[PBE+U] CsMnAlF6 in Imma: magnetic moment = 0.00 μB per atom
[MACE-MPA-0 (machine-learned potential)] ordered InP0.75As0.25 in R-3m, -2.4% biaxial strain in the (10-10) plane: volume = 21.1 Å³ per atom
[HSE06@PBE] W2Mo2S3Se5 in Pm, -1.2% biaxial strain in the (001) plane: calculated smallest direct gap = 1.501 eV
[RPBE] ordered LiI0.5Br0.5 in P4/mmm: formation energy = -1.34 eV per atom
[DFT-PBE] SrAl2SnO6 in R32 (remark: doubtful): hole mass (harmonic mean over directions) = 2.288 m_e
[DFT-PBE] hcp Tl, -0.5% biaxial strain in the (0001) plane (remark: doubtful: the k-mesh, or the interpolation on it, may be too coarse): volume = 31.3 Å³ per atom; vs experimental value: unstrained Tl (P63/mmc): volume = 28.57 Å³/atom (297 K, diffraction)
[DFT-PBEsol] GdRh3B in Pm-3m: density of states within about 0.2 eV of the Fermi level = 0.690 states/eV per atom, spin polarisation near the Fermi level = 0.09 %, largest spin moment on one atom = 6.806 μB
[PET-OMat-S (machine-learned potential)] ZrNF in F-43m, +1% uniaxial strain along [001]: energy relative to the unstrained cell = 1.376 meV/atom, uniaxial stress, positive in tension = 3.690 GPa
[AM05] ZnCd3S4 in Pm, P1 order with 42% unlike pairs: formation energy = -0.63 eV per atom
[PET-MAD-S 1.6 (machine-learned potential)] PtSi in P63/mmc: energy relative to the Pnma structure = 54.74 meV/atom
[PW91] 3C-SiC (remark: doubtful: it includes the strain energy of another functional's geometry): energy relative to the P63mc structure = -0.32 meV/atom
[DFT-PBE] Hf3Zr3SiN7 in I4mm: density = 9.539 g/cm³, mean distance to the nearest neighbour = 2.181 Å, lattice constant a = 3.208 Å, lattice constant c = 31.64 Å, mean distance from the Si site to its 6 nearest neighbours = 2.180 Å
[PET-OMat-S (machine-learned potential)] GaAl2N2As in P3m1 (remark: without LO-TO splitting): highest zone-center phonon = 610 cm⁻¹
[DFT (LDA)] Sb2Se2Te, sheet, +3% biaxial strain in its plane (remark: doubtful): electron affinity = 5.32 eV
[vdW-DF] LiMg in P4/mmm, on the lattice of LiBi: calculated band gap = 0.00 eV
[DFT-r2SCAN] SnGeSi2O8 in Pm: volume = 9.2 Å³ per atom